formula, space group, case, experimental value, functional, remark, result
Na₂CdPbO₄, I4̄2m, -, -, PBEsol, -, lowest optical phonon frequency at Γ (imaginary shown as negative) 78.38 cm^-1
CaFeMnP2, I-4m2, -, -, HSE06, -, lowest optical phonon frequency at Γ (imaginary shown as negative) 186.7 cm^-1
LiAgO, F4̄3m, -, -, r²SCAN, -, lowest optical phonon frequency at Γ (imaginary shown as negative) 102.4 cm^-1
ordered CdS₀.₂Se₀.₈, R3m, -, -, PBEsol, -, lowest optical phonon frequency at Γ (imaginary shown as negative) 24.31 cm^-1; average lattice thermal conductivity at room temperature 6.790 W/m·K; phonon thermal conductivity κ_ph in the plane normal to c at room temperature 6.728 W/m·K; orientation-averaged phonon thermal conductivity at room temperature for isotopically pure material 6.952 W/m·K
half-Heusler LuNiSb, F4̄3m, at 8 GPa, "LuNiSb (F-43m) at ambient pressure: thermal conductivity = 5.9 W/(m K) (polycrystal, 300 K, less the electrons' part, laser flash)", r²SCAN, -, lowest optical phonon frequency at Γ (imaginary shown as negative) 178.1 cm^-1; average lattice thermal conductivity at room temperature 17.56 W/m·K; orientation-averaged phonon thermal conductivity at room temperature for isotopically pure material 17.89 W/m·K
germanium disulfide, I4̄2d, "ε_biax = +3% in the (001) plane, all other strains zero", -, LDA, doubtful: it relaxed to a cell whose proportions differ from the given one's by over 8%, lowest optical phonon frequency at Γ (imaginary shown as negative) 90.71 cm^-1
Cu2AlSi2, P-3m1, -, -, HISS, -, lowest optical phonon frequency at Γ (imaginary shown as negative) -77.97 cm^-1
B2 NiMn, -, under uniaxial strain of +0.8% in the [110] direction, -, HSEsol, -, lowest optical phonon frequency at Γ (imaginary shown as negative) 259.9 cm^-1
Mg₂CdZnSe₄, P4̄m2, (110) in-plane biaxial strain of -1%, -, PBEsol, -, lowest optical phonon frequency at Γ (imaginary shown as negative) 39.40 cm^-1; average ε_∞ 5.972; polarization-averaged long-wavelength refractive index 2.444
Sb₃Al₂P₃As₂, Imm2, -, -, LDA, -, lowest optical phonon frequency at Γ (imaginary shown as negative) -45.81 cm^-1
Nb₂Ti₂GeSi, P4mm, -, -, BEEF-vdW, -, lowest optical phonon frequency at Γ (imaginary shown as negative) 105.8 cm^-1
ScTiN, P3m1, -, -, PET-OMAD-S (machine-learned potential), -, lowest optical phonon frequency at Γ (imaginary shown as negative) 238.8 cm^-1